[HSE06 hybrid DFT] barium strontium telluride Ba2SrTe3 in P-3m1: lattice constant a = 4.898 Å, lattice constant c = 12.01 Å, density = 4.961 g/cm³, mean distance to the nearest neighbour = 3.446 Å, mean distance from Te to its 6 nearest neighbours = 3.465 Å
[DFT (PBEsol)] Cr2Ir intermetallic in Fd-3m: lattice constant a = 6.603 Å, density = 13.67 g/cm³, mean distance to the nearest neighbour = 2.469 Å
[r2SCAN meta-GGA] Sn3InO in Pm-3m: lattice constant a = 4.867 Å, density = 7.014 g/cm³, mean distance to the nearest neighbour = 2.635 Å, shortest distance from Sn to its first shell of neighbours = 2.434 Å, longest distance from Sn to its first shell of neighbours = 2.434 Å
[DFT (PBEsol)] Sn2GePb5 in Pm, (001)-plane biaxial strain: +3%: lattice constant a = 8.418 Å, lattice constant b = 4.836 Å, lattice constant c = 8.082 Å, density = 7.256 g/cm³, mean distance to the nearest neighbour = 2.836 Å, shortest distance from Sn to its first shell of neighbours = 2.830 Å
[r2SCAN meta-GGA] MnCuGa intermetallic in P63/mmc, (11-20)-plane biaxial strain: +1.6%: lattice constant a = 4.202 Å, lattice constant c = 5.515 Å, density = 7.508 g/cm³, mean distance to the nearest neighbour = 2.522 Å, shortest distance from Cu to its first shell of neighbours = 2.404 Å, longest distance from Cu to its first shell of neighbours = 2.816 Å
[r2SCAN meta-GGA] Ni2In3 intermetallic in P-3m1, +0.8% [11-20] uniaxial strain: lattice constant a = 4.372 Å, lattice constant c = 5.302 Å, density = 8.688 g/cm³, mean distance to the nearest neighbour = 2.624 Å, shortest distance from Ni to its first shell of neighbours = 2.622 Å, longest distance from Ni to its first shell of neighbours = 2.952 Å; vs measured: unstrained Ni2In3 (δ', D5_13, P-3m1): a = 4.39, c = 5.3 Å
[DFT (PBEsol)] Sn4Ge2SeTe5 in P3m1: lattice constant a = 4.306 Å, lattice constant c = 21.36 Å, density = 6.472 g/cm³, mean distance to the nearest neighbour = 2.973 Å
[r2SCAN meta-GGA] InAl2P2As in I-4m2: lattice constant a = 4.012 Å, lattice constant c = 17.07 Å, density = 3.695 g/cm³, mean distance to the nearest neighbour = 2.425 Å, shortest distance from As to its first shell of neighbours = 2.456 Å, longest distance from As to its first shell of neighbours = 2.456 Å
[r2SCAN meta-GGA] Ca2LaN2 in C2/m: lattice constant a = 6.368 Å, lattice constant b = 3.672 Å, lattice constant c = 9.769 Å, density = 3.680 g/cm³, mean distance to the nearest neighbour = 2.487 Å, mean distance from La to its 6 nearest neighbours = 2.626 Å
[r2SCAN meta-GGA] ordered In0.5Ga0.5As in I-42d: lattice constant a = 5.899 Å, lattice constant c = 11.70 Å, density = 5.454 g/cm³, mean distance to the nearest neighbour = 2.507 Å, mean distance from As to its 4 nearest neighbours = 2.550 Å
[r2SCAN+D3(BJ)] SNF in P-421c, at p = 4 GPa: lattice constant a = 8.736 Å, lattice constant c = 3.906 Å, density = 2.899 g/cm³, mean distance to the nearest neighbour = 1.574 Å, shortest distance from S to its first shell of neighbours = 1.545 Å, longest distance from S to its first shell of neighbours = 1.645 Å; vs measured: SNF (P-421c) at ambient pressure: a = 9.193, c = 4.299 Å (single crystal, X-ray diffraction); SNF (P-421c) at ambient pressure: density = 2.326 g/cm³
[r2SCAN meta-GGA] pyrite-type SiN2, -1% [111] uniaxial strain: lattice constant a = 4.428 Å, density = 4.293 g/cm³, mean distance to the nearest neighbour = 1.608 Å, shortest distance from N to its first shell of neighbours = 1.466 Å, longest distance from N to its first shell of neighbours = 1.470 Å, mean transverse strain = 0.087 %; vs measured: unstrained SiN2 (Pa-3): a = 4.437 Å
[HSE06+D3] xenon in P63/mmc, at p = 1.5 GPa: lattice constant a = 4.177 Å, lattice constant c = 6.819 Å, density = 4.232 g/cm³, mean distance to the nearest neighbour = 4.176 Å, shortest distance from Xe to its first shell of neighbours = 4.176 Å, longest distance from Xe to its first shell of neighbours = 4.177 Å; vs measured: Xe (P63/mmc): a = 4.34 Å (film, 26 K); Xe (solid, Fm-3m) at ambient pressure: density = 3.64 g/cm³ (130 K)
[r2SCAN meta-GGA] LaPd2Ga intermetallic in R-3m: lattice constant a = 4.409 Å, lattice constant c = 14.78 Å, density = 8.437 g/cm³, mean distance to the nearest neighbour = 2.734 Å
[r2SCAN meta-GGA] ruthenium monoaluminide in R-3m: lattice constant a = 4.219 Å, lattice constant c = 5.162 Å, density = 8.015 g/cm³, mean distance to the nearest neighbour = 2.581 Å, mean distance from Al to its 8 nearest neighbours = 2.583 Å; vs measured: RuAl (CsCl type (B2), Pm-3m): density = 7.87 g/cm³ (theoretical density)
[HSE06 hybrid DFT] spinel magnesium scandium selenide in Fd-3m: lattice constant a = 11.17 Å, density = 4.096 g/cm³, mean distance to the nearest neighbour = 2.610 Å; vs measured: a = 11.118 Å (spinel)